Calculated properties

Compound & Space group & Case & Method & Remark & Result & observed \\
\hline
NiAs-type TiSb & P6$_{3}$/mmc & - & PBEsol & - & formation energy -0.51 eV/atom & formation enthalpy = -126.6 kJ/mol (powder, 298 K, high-temperature direct synthesis calorimetry) \\
Ti$_{3}$GaC$_{2}$ & P6$_{3}$/mmc & (10$\bar{1}$0) surface & r²SCAN & - & work function 3.86 eV & - \\
Sn$_{2}$GeSi & I$\bar{4}$2d & - & evGW0 & - & theoretical band gap 0.57 eV & - \\
PdGeSb & Pbca & - & r2SCAN+rVV10 & - & density 8.29 g/cm³; energy above competing phases 22 meV/atom; cohesive energy 4.07 eV/atom; states at Fermi level 0.13 per eV per atom & - \\
(NH$_{4}$)$_{8}$(TeBr$_{5}$Cl)(TeBr$_{6}$)$_{3}$ & P4mm & - & HSE06+D3 & - & theoretical band gap 2.30 eV & - \\
Sc$_{2}$GeN & P6$_{3}$/mmc & (21$\bar{3}$0) surface & PBEsol & - & surface energy 1.64 J/m2 & - \\
Ca$_{7}$Ag$_{16}$HgTe$_{16}$ & C2/m & - & HSEsol & - & volume 26.7 Å³/atom & - \\
Cd$_{5}$Te$_{4}$Se & P3m1 & Ni in an interstitial position (Ni$_\text{i}$) & r2SCAN+rVV10 & - & binding energy of one added Ni atom -1.75 eV; volume that one added Ni atom takes up 10.5 Å³; change of the cell's net moment with one Ni atom added 0.00 μB & - \\
ScGa2 & Cmmm & - & r2SCAN+rVV10 & - & bulk modulus 85 GPa & - \\
Cr$_{7}$ReN$_{16}$ & P$\bar{6}$m2 & - & r²SCAN & the magnetic order is undecided & largest atomic moment 0.82 μB; magnetisation 0.06 T; lead of parallel spins over the best other order -9 meV per magnetic atom & - \\
Mn$_{3}$PtO$_{8}$ & R$\bar{3}$m & - & r2SCAN+U+rVV10 & - & bulk modulus 80 GPa & - \\
As$_{2}$Te$_{2}$S & R$\bar{3}$m & - & LDA & - & formation energy -0.08 eV/atom & - \\
Ni3Pt4Al & I4/mmm & (114) surface, no spin & r²SCAN & - & surface energy 1.88 J/m2 & - \\
Fe$_{7}$Ni & Im$\bar{3}$m & (100) surface & r²SCAN & on the Fe3Ni side of (100), O next to Fe, H to Ni & barrier to splitting adsorbed H2O in r2SCAN 0.43 eV; transition-state energy for splitting H2O in r2SCAN -0.159 eV & - \\
SrTi(PO$_{4}$)$_{2}$ & C2/c & - & G₀W₀@r2SCAN & - & theoretical excess of the least direct gap over the band gap by G0W0, before the exciton 0.00 eV & - \\
YMoN$_{2}$ & P6$_{3}$/mmc & (10$\bar{1}$0) surface & r²SCAN & - & surface energy 0.87 J/m2 & - \\